First-principles data

DFT-HSE06 run on Ca10(O2)(PO4)6 (P-3) finished: theoretical min. direct gap = 5.10 eV
DFT-r2SCAN run on (001)-oriented V2La2NaKO8 surface (P2_1/m, #11) finished: ionization potential = 2.04 eV
the study of a defect (r2SCAN+rVV10, against HSE06's band edges) run on BiAs3O6 (P21), Ge on As's site finished: dopant E_form (mid-gap Fermi level) = 1.13 eV
DFT-r2SCAN run on intermetallic ThMnRh2 (Fm-3m, #225) finished: mean atomic volume = 18.6 Å^3/atom
RPBE run on lanthanum yttrium aluminum bromide (La2YAlBr3) (P4/mmm, #123), (100) face finished: DFT (RPBE) adsorption energy for H* = -0.18 eV
DFT-HSE06 run on manganese tin oxide (Mn6SnO8) (Fm-3m, #225) finished: mean atomic volume = 11.8 Å^3/atom
DFT-r2SCAN run on lithium tellurate (R-3c, #167) finished: mean atomic volume = 10.9 Å^3/atom [observed: Li2TeO4 (P4122): volume 10.82 Å³/atom (diffraction)]
r2SCAN+rVV10 run on Au2La8CsGe2As5Te2 (R-3m, #166) finished: formation energy from the elements = -1.54 eV atom⁻¹
DFT-r2SCAN run on calcium yttrium osmium oxide (Ca5Y4Os3O18) (Pc, #7) finished: magnetization M = 0.00 μ_B/atom
r2SCAN+rVV10 run on (201)-oriented stannic sulfide surface (Pnma, #62) (remark: may be polar) finished: surface energy σ = 0.33 J m-2
r2SCAN+rVV10 run on calcium yttrium thorium telluride (CaY2ThTe6) (P-31m, #162) finished: shear modulus G = 16 GPa, E-modulus = 40 GPa
DFT-r2SCAN run on niobium antimonide (Nb5Sb4) (I4/m, #87), (110) face finished: surface energy σ = 0.73 J m-2
DFT-r2SCAN run on (010)-oriented N6H24Tl3Mg8RuF27 surface (P1, #1) (remark: perhaps lowered by a distortion) finished: surface energy σ = 0.70 J m-2
DFT-r2SCAN run on Hg5Cd12SnSe6S12 (Cm) finished: clamped-ion permittivity ε∞ computed with the r2SCAN functional = 6.82
RPBE run on (001)-oriented intermetallic Pd5Hg surface (C2/m, #12), slab: large (remark: relaxed again to a volume 12% larger than its try's) finished: DFT (RPBE) adsorption energy for H* = -0.09 eV, DFT (RPBE) adsorption energy for S* = -0.25 eV, hydrogen adsorption energy minus sulfur adsorption energy calculated with the RPBE functional = 0.16 eV
DFT-r2SCAN run on YNi4Ru (Cmmm) finished: magnetization M = 0.53 μ_B/atom
HSEsol run on Sn7InZn8Cu16Te7Se24Cl (Cm, #8) finished: magnetization M = 0.00 μ_B/atom
r2SCAN+U+rVV10 run on oxovanadium(IV) sulfate (Cc, #9) finished: shear modulus G = 53 GPa, E-modulus = 131 GPa
DFT-PBEsol run on MgF2 (I41/amd) finished: magnetization M = 0.00 μ_B/atom
DFT-r2SCAN run on Zn4Ir3Os5WTa3 (R3m, #160) finished: D_calc = 17.76 g/cc, E_coh per atom = 6.56 eV atom⁻¹, electronic density of states at the Fermi level N(EF) = 0.06 per eV per atom
r2SCAN+rVV10, averaged at 300 K run on germanium(IV) oxide (Pbca, #61) finished: ⟨mh*⟩ = 2.91 m₀
r2SCAN, against HSE06's band edges run on BaSi5BO2N7 (P1, #1), Cl in an interstitial position (Cl_{i}) finished: donor level below the CBM = 3.32 eV, acceptor level above the VBM = 2.38 eV, ionisation energy of the defect's deepest level with respect to the closer band edge = 2.38 eV
DFT-r2SCAN run on sodium nickel tin telluride (NaNi2SnTe2) (P6_3/mmc, #194) finished: formation energy from the elements = -0.45 eV atom⁻¹
DFT-r2SCAN run on magnesium cadmium zinc arsenide (MgCdZnAs2) (P3m1, #156) finished: mean atomic volume = 21.1 Å^3/atom
r2SCANh run on PtCa8Ge15O40 (C2, #5) finished: mean atomic volume = 10.8 Å^3/atom
DD-RSH-CAM with spin-orbit coupling run on HgGeSiO5 (C2/c, #15) finished: theoretical bandgap = 4.75 eV
r2SCAN+U run on monocalcium ferrite (Cmcm, #63) finished: bulk modulus B0 = 178 GPa [observed: CaFe2O4 (Pnma): bulk modulus 181 GPa (synchrotron powder diffraction in a diamond anvil cell)]
r2SCAN+U+rVV10 run on (010)-oriented iron(III) arsenate surface (Pnma, #62) finished: surface energy σ = 0.63 J m-2
r2SCANh run on V3CrZn4Mg24O32 (I4/mmm, #139) finished: D_calc = 4.30 g/cc, ΔE vs. competing phases = 72 meV atom⁻¹
DFT-HSE06 run on lanthanum copper aluminum oxide (LaCu3Al4O12) (Im-3, #204) finished: theoretical bandgap = 2.81 eV
DFT-r2SCAN run on V3Ni6Al (P21/m) finished: D_calc = 7.76 g/cc, ΔE vs. competing phases = 39 meV atom⁻¹, E_coh per atom = 4.82 eV atom⁻¹, electronic density of states at the Fermi level N(EF) = 0.77 per eV per atom
r2SCAN+D4 run on Ge8Se7S (P-1) finished: magnetization M = 0.00 μ_B/atom